DFT results

tetragonal GaAlN₂ (space group P4/mmm), ε_[001] = -3%, uniaxial by DFT-PBEsol -> calculated smallest direct gap 2.009 eV
alpha-gallium(III) nitride, +1.6% equibiaxial strain in (112̄0), other strain components zero by HSE06@PBE -> calculated smallest direct gap 2.859 eV [measured: unstrained GaN (wurtzite, P63mc): band gap 3.4 eV (optical)]
CaHgZnTe3 (space group P3m1) by DFT-PBEsol -> calculated smallest direct gap 0.429 eV
rock-salt cadmium sulphide by PBEsol+SOC (remark: doubtful: the gap is so narrow that the bands may be crossed or inverted) -> calculated smallest direct gap 1.546 eV [measured: CdS (P63mc): band gap 2.4 eV (bulk)]
trigonal CaCd₂As₂ (space group P3̄m1) by GW (G0W0 from PBE) -> calculated smallest direct gap 0.813 eV
cubic perovskite potassium trifluorozincate, 6 GPa by PBE0@PBE -> calculated smallest direct gap 9.250 eV
trigonal InGaN₂ (space group P3m1) by PBE0 -> calculated smallest direct gap 2.106 eV [measured: In0.5Ga0.5N (alloy, wurtzite, P63mc): band gap 1.75 eV (film, 295 K, optical absorption)]
trigonal HfSiC₂ (space group P3m1), constrained to the TiSiC₂ lattice by AM05 -> calculated smallest direct gap 1.095 eV